First-principles data

Task: estimate the r2SCAN result for the (100) surface of LiBGeO4 (I-4) (4.5 Å film).
Answer: ionization energy 7.47 eV

Task: estimate the MACE-MPA-0 (machine-learned potential) result for a Se_{S} center (site 4 of 4) in Mo3 Re1 S8 (#25) (1/16 substitution) (remark: doubtful: it includes the strain energy of another functional's geometry).
Answer: substitution energy 0.24 eV

Task: estimate the PBEsol result for a (100)-oriented surface of Ge1 Si3 Ti2 (#5) (6.3 Å thin film).
Answer: work function 4.28 eV

Q: What does HSE06 give for a (010)-oriented surface of Bi2 S3 Sb2 Te3 (#8) (8.3 Å thin film)?
A: The calculated smallest direct gap is 1.641 eV.

Q: What does r2SCAN+rVV10 give for As3 Ga6 N2 P1 (#1) (remark: doubtful: it includes the strain energy of another functional's geometry)?
A: The formation energy is -0.42 eV/atom.

Q: What does HSE06@PBE give for a nanosheet of Janus SnSSe (3L) (remark: doubtful)?
A: The electron affinity is 4.84 eV.

Q: What does HSE06 give for Bi1 Sc1 Se2 Te1 (#160)?
A: The calculated band gap is 1.06 eV.

Task: estimate the HSE06@PBE result for a sheet of Hf2ZrS6 (R-3) (1 layer).
Answer: calculated smallest direct gap 2.769 eV

Task: estimate the PBEsol result for a (110)-oriented surface of Cu1 Fe1 (#123) (3.5 Å thin film).
Answer: work function 4.63 eV

Q: What does PBE+D3(BJ) give for a neutral H interstitial in 2H-WS2 (P63/mmc) (24-atom cell)?
A: The calculated widest gap near the Fermi level is 0.509 eV and the calculated gap between filled and empty levels is 0.000 eV.
When undoped WS2 (P63/mmc) is measured, the band gap is 1.4 eV (bulk, indirect).

Q: What does LAK give for a neutral V_{Si} center in palladium silicide (#62) (simulation box of 24 atoms)?
A: The density of states within about 0.4 eV of the Fermi level is 0.266 states/eV per atom.

Task: estimate the r2SCAN result for As3 Ga1 In5 Sb3 (#8).
Answer: volume 30.7 Å³/atom

Task: estimate the r2SCAN result for Pb2 S1 Te1 (#166).
Answer: lattice constant a 4.423 Å, lattice constant c 21.62 Å, density 7.808 g/cm³, mean distance to the nearest neighbour 3.076 Å and shortest distance between two atoms 3.023 Å

Task: estimate the PBEsol result for a (112̄0)-oriented surface of In1 Sc1 Se3 (#194) (8.6 Å thin film).
Answer: calculated smallest direct gap 1.064 eV

Task: estimate the TPSS result for the (110) surface of NbP (I41md) (3.5 Å film) (remark: doubtful: it includes the strain energy of another functional's geometry).
Answer: surface energy 2.22 J/m2

Q: What does PBEsol give for the (001) surface of Hf2TiC3 (Immm) (19.1 Å film)?
A: The work function is 3.45 eV.

Task: estimate the WC result for a Zn_{In} center in TlSe-type thallium indium diselenide (1/8 substitution) (remark: doubtful: it includes the strain energy of another functional's geometry).
Answer: substitution energy 0.51 eV

Q: What does PBE+D3(BJ) give for a nanosheet of Mo1 S1 Se3 Sn1 (#8) (2L)?
A: The cleavage energy is 0.48 J/m2.

Task: estimate the PBEsol result for a (111)-oriented surface of rhodium (15.3 Å thin film).
Answer: calculated band gap 0.00 eV
Experimentally, bulk Rh (Fm-3m) has a band gap of 0 eV (a metal, no gap).

Q: What does PBE give for Sn substituting for V in tetragonal LaVO4 (I41/amd) (1 in 6) (remark: doubtful)?
A: The substitution energy is 6.69 eV.

Task: estimate the LDA result for a neutral V_{Cu} center in Al4 Cu1 Ti1 (#119) (simulation box of 24 atoms).
Answer: density of states within about 0.4 eV of the Fermi level 0.412 states/eV per atom

Q: What does PBE give for Al1 B1 Ca1 O6 Sn1 (#146) (remark: doubtful: it includes the strain energy of another functional's geometry)?
A: The energy of mixing from CaB2SnO6 and CaAl2SnO6 in the R-3 structure is 158.1 meV/atom.

Q: What does PBE give for the (100) surface of Co2NiSi6 (I4/mmm) (3.8 Å film)?
A: The density of states at the Fermi level is 0.469 states/eV per atom.

Task: estimate the PBE result for a neutral V_{Ru} center in ruthenium dioxide (#136) (O-rich case, periodic cell with 24 atoms) (remark: doubtful: it includes the strain energy of another functional's geometry).
Answer: formation energy -0.32 eV